Calculated properties

formula, space group, system, theory, result, measured
KAu3S2, P213, -, HSEsol, calculated minimum direct band gap 3.62 eV; calculated density 6.00 g/cm³; decomposition energy (negative if stable) 11 meV/atom, -
UAs, P63/mmc, -, DFT (PBE), magnetic moment 1.35 μB/atom, -
Hf2NiCu, Amm2, -, DFT (PBE), volume per atom 16.8 A^3/atom, -
Dy2W3O12, C2/c, -, r2SCAN meta-GGA, calculated density 7.78 g/cm³; decomposition energy (negative if stable) -23 meV/atom, density = 7690 kg/m³
Bi2CuMnO6, P1, -, r2SCAN meta-GGA, magnetic moment 0.20 μB/atom, -
Ag3AsSe3, R3c, -, r²SCAN+D4, volume per atom 23.2 A^3/atom, volume = 23.06 Å³/atom (diffraction)
BiMg2AlSe5, P3m1, -, r2SCAN meta-GGA, volume per atom 24.9 A^3/atom, -
Ni3AgAs2Se2, P-3m1, NSP calculation, r2SCAN meta-GGA, calculated density 7.57 g/cm³; cohesive energy per atom 3.70 eV/atom; Fermi-level density of states 0.512 per eV per atom, -
CsNaTe, P4/nmm, -, an optimally tuned hybrid with spin-orbit coupling, calculated band gap 3.59 eV, -
MgNbCo2, Fm-3m, -, r2SCAN meta-GGA, maximum magnetic moment on an individual atom 1.40 Bohr magnetons; magnetisation μ_0M 0.00 T; absolute DOS spin polarization at E_F 0.0 %; magnetic energy difference ΔE = E_other − E_FM (lowest-energy other order) -71 meV per magnetic atom, -
LaLu2BiO6, R3, -, DFT (PBE), volume per atom 15.4 A^3/atom, -
NaLiS, P-43m, -, r²SCANh, formation energy per atom -1.37 eV/atom, -